Task: estimate the DFT-PBEsol result for monoclinic calcium sulfide CaS2 (C2/c, No. 15).
Answer: E_form -1.41 eV/atom

Q: What does MACE-MPA-0 (machine-learned potential) give for orthorhombic strontium manganese oxide SrMn3O4 (Cmmm, No. 65) (remark: without LO-TO splitting)?
A: The highest optical phonon frequency at Γ is 497 cm^-1.

Task: estimate the DFT-PBEsol result for orthorhombic V-Pt compound V2Pt3 (Immm, No. 71) (at 1.5 GPa).
Answer: theoretical VBM–CBM gap 0.00 eV

Task: estimate the PBEsol+SOC result for NiPdTi2 (Pm).
Answer: electronic density of states near the Fermi level (within about 0.2 eV) 1.066 states/eV per atom

Task: estimate the DFT-r2SCAN result for hexagonal Ba1 C1 F2 Mn1 O3 (P6_3/m, No. 176) (spins alternating (0001) planes).
Answer: mean atomic volume 12.9 Å³ per atom
When Ba1 C1 F2 Mn1 O3 (P63/m) is measured, the volume is 12.95 Å³/atom (diffraction).

Task: estimate the PBEsol+D3(BJ)-ATM result for hexagonal Sc-Pd-Ga-Sn compound Sc3Pd2GaSn3 (P-6, No. 174) (on the lattice of Sc3Pd2Al3Ga).
Answer: electronic density of states near the Fermi level (within about 0.2 eV) 0.378 states/eV per atom

Task: estimate the DFT-r2SCAN result for monoclinic Pd-In-Sn compound Pd4In3Sn3 (P2/m, No. 10).
Answer: D_calc 9.110 g/cm3 and mean distance to the closest neighbouring atom 2.747 angstrom

Task: estimate the DFT (LDA) result for ilmenite-type ZnGeO3 (R-3, No. 148).
Answer: CBM effective mass 0.24 m₀

Q: What does DFT (LDA) give for U2RuGa8 (P4/mmm) (+1.6% uniaxial strain along [001]) (remark: not the ground state; doubtful)?
A: The net magnetization is 0.22 Bohr magnetons per atom.

Q: What does DFT (LDA) give for monoclinic vanadium molybdenum sulfide VMoS4 (C2/m, No. 12)?
A: The electronic density of states near the Fermi level (within about 0.4 eV) is 0.576 states/eV per atom.

Q: What does DFT (LDA) give for orthorhombic Cl1 Mn1 O3 (Cmc2_1, No. 36) (at 2 GPa)?
A: The mean atomic volume is 13.5 Å³ per atom.

Task: estimate the DFT-HSE06 result for LiCuAg3Zn4 (Imm2) (+0.5% biaxial strain in the (010) plane).
Answer: mean atomic volume 15.3 Å³ per atom

Task: estimate the DFT-PBEsol result for rhombohedral Al3 In2 N3 P2 (R3m, No. 160).
Answer: E_form -0.41 eV/atom

Task: estimate the DFT (LDA) result for cubic Co4 Hf1 In4 Pt4 Zr3 (P-43m, No. 215) (spins tetrahedral).
Answer: net magnetization 0.00 Bohr magnetons per atom

Q: What does r2SCAN+D4 give for SeS (C2)?
A: The hole effective mass (harmonic mean over directions) is 0.895 m₀.

Q: What does SevenNet-0 (machine-learned potential) give for monoclinic hafnium manganese selenide HfMnSe4 (C2/m, No. 12) (remark: doubtful: it includes the strain energy of another functional's geometry)?
A: The E_form is -0.79 eV/atom.